First-principles data

| Crystal | Symmetry | System | Method | Volume [Å³ per atom] | measured |
|---|---|---|---|---|---|
| LaIBr2 | Cmc21 | - | rev-vdW-DF2 | 34.6 | - |
| AuPSeS | #1 | - | PET-OMAD-S+D3(BJ) (machine-learned potential) | 20.7 | - |
| CsPH₂ | #44 | - | SOGGA | 25.1 | - |
| LaCu₂InO₄ | #164 | ε_biax = +3% in the (0001) plane | hybrid DFT (HSE06) | 16.6 | - |
| HfInZn | #129 | - | DFT (r2SCAN) | 20.9 | - |
| Sc₂InN₃ | #139 | 10 GPa | DFT (r2SCAN) | 11.4 | - |
| CuAgV₂O₆ | #146 | - | DFT-PBEsol | 10.6 | - |
| ScSO | #64 | - | DFT (r2SCAN) | 14.1 | - |
| TaWSe2Te2 | P-6m2 | - | rVV10 | 24.6 | - |
| AcHgO₆I | #149 | ε_biax = +3% in the (101̄0) plane | DFT (r2SCAN) | 16.1 | - |
| Hf4CuGeC2 | P-6m2 | - | DFT-PBEsol | 15.3 | - |
| Mg₅ScPd₃Zn₃ | #44 | - | SOGGA | 16.4 | - |
| La₄Ni₂Zn₂BC | #139 | - | TM | 21.2 | - |
| Ti₄N | #65 | - | DFT (r2SCAN) | 14.6 | - |
| Nb₂CrCN₂ | #6 | - | HISS | 9.9 | - |
| Zn₂Al | #225 | - | vdW-DF3-opt2 | 17.7 | - |
| CuAu-ordered copper aluminium diselenide | - | uniaxial strain ε = -1.6% along [110] | PET-MAD-S 1.6+D3(BJ) (machine-learned potential) | 21.1 | unstrained CuAlSe2 (I-42d): volume 21.54 Å³/atom (diffraction) |
| BaCaMgTe₃ | #63 | ε_biax = -1.5% in the (100) plane | DFT-PBEsol | 32.4 | - |
| TaPd2 | Immm | -1.5% biaxial strain in the (100) plane | SevenNet-l3i5 (machine-learned potential) | 15.9 | unstrained TaPd2 (Immm): volume 15.36 Å³/atom (diffraction) |
| In₃GaAl₂Sb₆ | #25 | - | HISS | 31.4 | - |
| lead scandium niobate (Pb₂ScNbO₆) | #123 | - | PET-OMat-S (machine-learned potential) | 13.9 | - |
| AlB2-type CaSi2 | P6/mmm | - | PET-OMat-S (machine-learned potential) | 20.8 | CaSi2 (P-3m1): volume 22.25 Å³/atom (diffraction) |
| CaMg₂CdO₄ | #65 | - | PET-OMat-S (machine-learned potential) | 12.1 | - |
| ZrTi₂Ga₄ | #139 | - | DFT (r2SCAN) | 16.5 | - |